r2SCAN gives K3AsP2 (C2/c) a volume of 33.0 Å³ per atom.
r2SCAN gives Hf4Mn (Ibam) (-1% biaxial strain in the (001) plane) a computed E_gap of 0.00 eV.
PBEsol gives ordered YSc0.5Ga0.5N2 (C2) a volume of 12.6 Å³ per atom.
r2SCAN gives BeNaAs (P6_3/mmc) (+2% equibiaxial strain in (10-10)) a volume of 19.3 Å³ per atom. When unstrained BeNaAs (P63/mmc) is measured, the volume is 18.85 Å³/atom (diffraction).
PBEsol predicts that Al3Cu2Pd (P4/mmm) (-0.8% equibiaxial strain in (001)) has a volume of 13.2 Å³ per atom.
PBEsol gives Sn7Fe2La3 (Cmmm) a volume of 24.2 Å³ per atom.
SevenNet-l3i5 (machine-learned potential) gives In2BPAs2 (Imm2) an E_form of 0.05 eV atom⁻¹.
rev-vdW-DF2 gives FeTiSe2F2 (Pm) an E_form of -1.55 eV atom⁻¹.
PBEsol gives Cr3Ge (Fm-3m) (-0.5% equibiaxial strain in (111)) a net magnetic moment μ of 0.43 μB/atom.
LDA gives Sn8Au2Pd3Co (Pm) a computed E_gap of 0.00 eV.
r2SCAN predicts that CrVTi (Imma) has a D_calc of 5.957 g/cm3, a mean nearest-neighbour distance of 2.531 angstrom, a lattice parameter a of 4.655 angstrom, a b-axis length of 5.260 angstrom, a lattice constant c of 6.867 angstrom and an average V-site bond length (16 nearest neighbors) of 2.921 angstrom.
PBEsol gives NbTaMn (P3m1) (same cell size and shape as TiTaNb) an elastic-constant Debye temperature TD of 269.0 K.
MEAM (force field) gives Ni5Mn4 (I4/mmm) (-1.5% equibiaxial strain in (001)) (remark: not the ground state) a strain energy Es of 3.182 meV per atom and a mean in-plane normal stress in the tension-positive convention of -3.010 GPa.
vdW-DF2 predicts that BiInZn3Se6 (R3) (same cell size and shape as Zn3TlInSe6) has a direction-averaged hole mass mh (harmonic mean) of 0.673 m_e.
optPBE-vdW gives Ni2CrTe4 (C2/m) a net magnetic moment μ of 0.33 μB/atom.
HSE06 gives Bi3Sr4Li4Sb (I4mm) (uniaxial [100] strain of -0.75%) (remark: doubtful) an average electron effective mass of 0.20 m_e.